[optB86b-vdW] hexagonal BS (boron monosulfide) (P6_3/mmc, no. 194): magnetization M = 0.00 μB/atom
[an independent-particle absorption spectrum (r2SCAN+rVV10, shifted to HSE06's gap)] orthorhombic AuKNaSb (Pmmn, no. 59): calculated offset of the absorption edge above E_g = 0.36 eV, birefringence (λ = 589 nm) = 2.204, n at 589 nm = 4.13
[HSE06 hybrid DFT] triclinic Hf2N2O (P1, no. 1): calculated smallest direct band-gap energy E_g,dir = 3.27 eV, bandgap calculated with spin–orbit coupling (SOC) = 3.05 eV
[Boltzmann equation in r2SCAN+rVV10] monoclinic SiSnTe4Tl2 (P2_1/c, no. 14), temperature: 300: mean relative phonon linewidth at 300 K (dispersion-corrected r2SCAN) = 10.6 %
[optB86b-vdW] NbO2 (P21/c): average volume per atom = 11.8 Å³ per atom; vs observed: NbO2 (I41/a): volume = 11.72 Å³/atom (diffraction)
[r2SCAN meta-GGA] monoclinic As4GeSi5(201) (C2/m, no. 12): E_vac − E_F = 5.11 eV
[r2SCAN+rVV10] pyrochlore scandium pyrosilicate(110) (Fd-3m, no. 227): surface formation energy = 1.64 J/m2
[HSE06, on the structure from r2SCANh] rutile TiO2 (P42/mnm): HSE06 electronic dielectric constant = 6.03; vs observed: electronic permittivity = 7 (rutile, single crystal, direction not clearly stated)